1. BaCo2F6 (space group P-31m), (11-20) facet, thickness t = 5.3 Å: r2SCAN+rVV10 (remark: doubtful: it includes the strain energy of another functional's geometry) E_surf 0.57 J m-2
2. Ti3WO8 (space group P2): OFR2 total magnetic moment per atom 0.17 Bohr magnetons per atom
3. La5Zn2Te (space group I4/mcm), neutral antisite Zn on the Te sublattice, vs. pure elements, 32 atoms/cell: PET-OMat-S (machine-learned potential) formation enthalpy 2.74 eV
4. CdZn2S3 (space group R3m), (11-20) facet, thickness t = 5.8 Å: HSE06 mean NN distance 2.319 angstrom, film thickness measured between the outermost atomic centers 4.455 angstrom, min. internuclear distance 2.249 angstrom
5. MnPtS4 (space group P2/m): r2SCAN+rVV10 total magnetic moment per atom 0.50 Bohr magnetons per atom
6. SrNi3Si2 (space group P6_3/mmc), neutral Si vacancy defect, simulation box of 36 atoms: MS-B86bl mean density of states in a window of roughly ±0.4 eV centred on E_F 0.523 states/eV per atom
7. Ca3SnSe4, slab model of the (110) surface, roughly 12 Å in thickness, a {100} face of the cubic parent, outermost calcium substituted with magnesium: HSE06 computed band-gap energy 1.45 eV
8. Mg11YCu (space group C2/m), neutral antisite Y on the Cu sublattice, vs. pure elements, 52 atoms/cell: AM05 (remark: doubtful: it includes the strain energy of another functional's geometry) formation enthalpy 0.84 eV
9. ordered PbS0.2Se0.4Te0.4 (space group I4mm), (110) facet, thickness t = 8.8 Å: PBEsol E_surf 0.28 J m-2
10. titanium dioxide-II (space group Pbcn): r2SCAN+rVV10 V/N 10.2 A^3/atom; vs expt.: TiO2 (P42/mnm): volume 10.39 Å³/atom (diffraction)
11. BaAs2O6 (space group C2/c), Sb substituting for As (6-fold site), 1 in 8: r2SCAN+D4 computed maximum bandgap in the neighbourhood of the Fermi energy 3.799 eV, computed highest occupied to lowest unoccupied eigenvalue gap 3.799 eV
12. RhPt4 (space group R-3m), (10-11) facet, thickness t = 9.5 Å: AM05 mean density of states in a window of roughly ±0.2 eV centred on E_F 1.901 states/eV per atom
13. Hf3Pt2Se10 (space group C2/m), nanosheet, 1L: HSEsol E_vac − E_CBM 4.48 eV
14. Au4InSb (space group P2/c), neutral antisite In on the Au sublattice (site 2 of 2), vs. pure elements, 24 atoms/cell: r2SCAN+D4+SOC (remark: doubtful: it includes the strain energy of another functional's geometry) formation enthalpy -0.02 eV
15. Sr2Zn5Ge3 (space group Cmm2), Al incorporated on the Zn sublattice (next to 1 Ge and 4 Zn), substitution level 1/15: TM (remark: doubtful: it includes the strain energy of another functional's geometry) ΔE_sub -0.03 eV
16. ScHf2Pt2 (space group P4/mbm), Mg incorporated on the Sc sublattice, substitution level 1/6: optB88-vdW mean density of states in a window of roughly ±0.4 eV centred on E_F 0.877 states/eV per atom
17. TaHf2S4Te2 (space group Cm): r2SCAN+rVV10 mean density of states in a window of roughly ±0.4 eV centred on E_F 0.502 states/eV per atom
18. MnIr3 (space group I4/mmm), Mg incorporated on the Mn sublattice, substitution level 1/8: PBEsol+DMFT largest long-lived d-shell local moment in the paramagnetic state 2.637 Bohr magnetons, maximum equal-time d-shell moment 3.100 Bohr magnetons
19. TiIn2 (space group Cmmm), (100) surface, 6.3 Å film: PBEsol E_surf 1.13 J m-2
20. Hf2PtGe2 (space group C2/m): HSEsol mean density of states in a window of roughly ±0.4 eV centred on E_F 0.285 states/eV per atom
21. Na2IrO4 (space group C2/m): vdW-DF-cx total magnetic moment per atom 0.14 Bohr magnetons per atom
22. CoCuAl3 (space group R3m), (11-20) facet, thickness t = 6.8 Å: PBEsol E_vac − E_F 4.21 eV
23. Na2NiH4 (space group I4/mmm): r2SCAN mean density of states in a window of roughly ±0.4 eV centred on E_F 0.152 states/eV per atom
24. Ga2AlTe3 (space group C2/m): HSE06+D3 lattice parameter a 17.94 angstrom, b lattice parameter 4.091 angstrom, lattice parameter c 10.68 angstrom, crystal density 4.865 g cm⁻³, mean NN distance 2.561 angstrom, conventional-cell β 106.9 degrees